DFT results

Formula & Symmetry & System & experimental value & Method & Volume [Å³ per atom] \\
\hline
BaRhO3 (barium rhodate) & Pnma & - & BaRhO3 (P63/mmc): volume 13.78 Å³/atom (diffraction) & PBEsol & 14 \\
TiIn2Ge & I4/mmm & - & - & r2SCAN & 19 \\
Mo2Mn2C & Fd-3m & - & - & r2SCAN & 13 \\
MgTe (magnesium telluride) & P42/mnm & - & MgTe (P63mc): volume 32.42 Å³/atom (diffraction) & r2SCAN+rVV10 & 35 \\
La2FeVO6 & C2/m & - & - & r2SCAN+U & 12 \\
Li12AgTi5Si6O29 & Cm & - & - & r2SCAN & 10 \\
ZnMnO2 & Cm & - & - & r2SCAN+U & 13 \\
Er6Mn5O18 & P21/c & - & - & r2SCAN+U & 11 \\
Sr2ZnGeS5 & P21/c & - & - & r2SCAN+rVV10 & 24 \\
LaBiO2 & P21/m & - & - & r2SCAN+rVV10 & 22 \\
LaNbO3 & P21 & - & - & r2SCAN+rVV10 & 14 \\
Co2In2ZrTeO10 & P21 & - & - & r2SCAN+U+rVV10 & 12 \\
Cu5Ti5Ta4NbO25 & P21 & - & - & r2SCAN & 14 \\
TlCu2AsS4 & I-42m & - & - & r2SCAN+rVV10 & 21 \\
ScPdB & Cmcm & - & - & r2SCAN & 13 \\
CoAlO3 & R32 & - & - & r2SCAN+U & 8 \\
Mg3W5Ag2 & P4/nmm & - & - & r2SCAN & 17 \\
Y2(CN2)3 (yttrium carbodiimide) & R-3c & - & - & r2SCAN & 16 \\
PdGa2O3 & P-1 & - & - & r2SCAN & 12 \\
InSn & P6/mmm & - & - & r2SCAN+rVV10 & 26 \\
Li7O2 & P-3m1 & - & - & r2SCAN & 12 \\
GeIrO3 & P-3m1 & - & - & r2SCAN & 12 \\
La2Mn3Ni4Ga3 & P6/mmm & - & - & r2SCAN & 17 \\
B2O3 (boric oxide) & Cmcm & no spin & B2O3 (P3121): volume 9.05 Å³/atom (diffraction) & r2SCAN+rVV10 & 9 \\